First-principles data

monoclinic Ag3MgAu6Al2O6 (131) [No. 8]
functional: DFT-r2SCAN
γ_surf: 0.88 J/m²

Sc4AlZrN4 [P63/mmc]
functional: r2SCAN+rVV10
formation energy: -1.85 eV per atom

orthorhombic NaHf2N3 [No. 70]
functional: DFT-HSE06
calculated band gap Eg: 1.66 eV

tetragonal Zn4Se3Cl2 [No. 119]
functional: r2SCAN+rVV10
G: 19 GPa
elastic modulus: 49 GPa

rhombohedral CeNi3 [No. 166]
functional: r2SCAN+rVV10
volume per atom: 14.0 Å^3/atom
measured: CeNi3 (P63/mmc): volume = 14.67 Å³/atom (diffraction)

trigonal Al2SbTe [No. 164]
functional: DFT-HSE06
calculated band gap Eg: 1.11 eV

Sc2W5O2 [I4/mmm]
functional: r2SCAN+rVV10
K0: 260 GPa

monoclinic BaSc2O4 [No. 15]
functional: DFT-r2SCAN
K0: 129 GPa

Ga3AsS3 [Cm]
functional: r2SCAN+rVV10
calculated band gap Eg: 1.59 eV

cubic MgIr8Ga7 (110) [No. 221]
functional: DFT-r2SCAN
γ_surf: 1.52 J/m²

MgBe2F6 [C2/c]
functional: HSEsol
calculated band gap Eg: 9.68 eV

monoclinic In8Ga7MoF32 [No. 6]
functional: DFT-r2SCAN
ρ: 4.56 g/cm³
energy relative to competing phases: 56 meV per atom
cohesive energy: 4.02 eV per atom